Computed values

Within DFT (r2SCAN), Ga6 La1 Zn1 (P4/mmm, no. 123) is found to have a volume of 19.4 Å³ per atom.
Within Stillinger-Weber (force field), mercuric telluride (F-43m, no. 216) is found to have a volume of 33.7 Å³ per atom. In the lab, it shows a volume of 33.85 Å³/atom (diffraction).
Within DFT (r2SCAN), strontium scandate (Fd-3m, no. 227) is found to have a volume of 14.2 Å³ per atom.
Within DFT (PBEsol), ScAgCuSi (F-43m) is found to have a volume of 15.2 Å³ per atom.
Within hybrid DFT (HSE06), Al5 Pt1 Ta1 Ti1 (Pmm2, no. 25) is found to have a volume of 15.6 Å³ per atom.
Within DFT (PBEsol), Be1 S3 Zn2 (P3m1, no. 156) is found to have a volume of 17.5 Å³ per atom.
As2 Ni1 Sr1 Ti1 (I-4m2, no. 119) was studied in r2SCAN-L, where its volume equals 20.4 Å³ per atom.
Within DFT (PBEsol), Zr2NiGe (P21/m) is found to have a volume of 17.4 Å³ per atom.
MnCo2Sn (Fm-3m) (+3% uniaxial strain along [110]) was studied in DFT (r2SCAN), where its volume equals 13.4 Å³ per atom. In the lab, unstrained MnCo2Sn (Fm-3m) shows a volume of 13.57 Å³/atom (diffraction).
Within optB88-vdW, Ge1 Hf3 O8 (Immm, no. 71) is found to have a volume of 11.8 Å³ per atom.
Within hybrid DFT (HSE06), As4 Be1 Mg1 Pb2 (I-4, no. 82) is found to have a volume of 26.0 Å³ per atom.
Within DFT (r2SCAN), tetragonal YNbO4 (I41/a) (+0.75% uniaxial strain along [001]) is found to have a volume of 12.4 Å³ per atom. When unstrained YNbO4 (C2/c) is measured, the volume is 12.22 Å³/atom (diffraction).
Within DFT (PBEsol), Ag1 Se2 Tm1 (P-42_1m, no. 113) is found to have a volume of 23.2 Å³ per atom.
Within DFT (r2SCAN), CrB-type VB (Cmcm) is found to have a volume of 9.0 Å³ per atom. Experimentally, it has a volume of 9.43 Å³/atom (diffraction).
Within SevenNet-0 (machine-learned potential), TiNbSi2As2 (P4mm) is found to have a volume of 16.3 Å³ per atom.
rhombohedral perovskite LAO was studied in DFT (PBEsol), where its volume equals 10.8 Å³ per atom. In the lab, LaAlO3 (R-3c) shows a volume of 10.85 Å³/atom (diffraction).
delafossite YCuO2 (R-3m, no. 166) (+0.8% (0001) biaxial strain) was studied in DFT (PBEsol), where its volume equals 15.2 Å³ per atom.
Within DFT (r2SCAN), Mg2PbSiPAs3 (P1) is found to have a volume of 25.5 Å³ per atom.
Within PET-OMat-S+D3(BJ) (machine-learned potential), ordered Li3Sb0.75As0.25 (Pm-3m, no. 221) is found to have a volume of 15.3 Å³ per atom.
Within DFT (r2SCAN), LuScSi2O7 (C2) is found to have a volume of 12.0 Å³ per atom.
Within PET-OMat-S (machine-learned potential), Cu1 Ga2 Pd2 Y1 (P-3m1, no. 164) is found to have a volume of 17.4 Å³ per atom.
Within PET-MAD-S 1.6 (machine-learned potential), Co1 Si1 Ti1 (P-62m, no. 189) (+2.4% [11-20] uniaxial strain) is found to have a volume of 12.8 Å³ per atom.
Ca1 O6 Ta1 V1 (Cm, no. 8) was studied in DFT (r2SCAN), where its volume equals 13.0 Å³ per atom.
ZrTa2Rh9 (P-3m1) was studied in DFT (r2SCAN), where its volume equals 14.7 Å³ per atom.
Within HSE06+D3(BJ), ordered AgBr1.5Cl0.5 (Pm, no. 6) is found to have a volume of 25.7 Å³ per atom.
IrNi (P4/mmm) was studied in DFT (PBEsol), where its volume equals 12.3 Å³ per atom.
fcc iridium (-0.8% [110] uniaxial strain) was studied in DFT (r2SCAN), where its volume equals 14.1 Å³ per atom. Experiment gives unstrained Ir (Fm-3m) a volume of 14.15 Å³/atom (diffraction).
ordered Mg0.2Cd0.8O (I4/m, no. 87) (+2% (100) biaxial strain) was studied in SevenNet-0 (machine-learned potential), where its volume equals 13.2 Å³ per atom.
Within DFT (PBEsol), Cu2 Mo1 Ni1 (P4mm, no. 99) is found to have a volume of 12.1 Å³ per atom.
Al1 Nb1 Ru3 Ti1 (Amm2, no. 38) was studied in PET-MAD-S 1.6 (machine-learned potential), where its volume equals 14.7 Å³ per atom.
Within hybrid DFT (HSE06), ordered CdSi0.5Ge0.5PBi (C2, no. 5) is found to have a volume of 27.3 Å³ per atom.
titanium mononitride (P-6m2, no. 187) was studied in DFT (PBEsol), where its volume equals 9.6 Å³ per atom. Experiment gives TiN (Fm-3m) a volume of 9.49 Å³/atom (diffraction).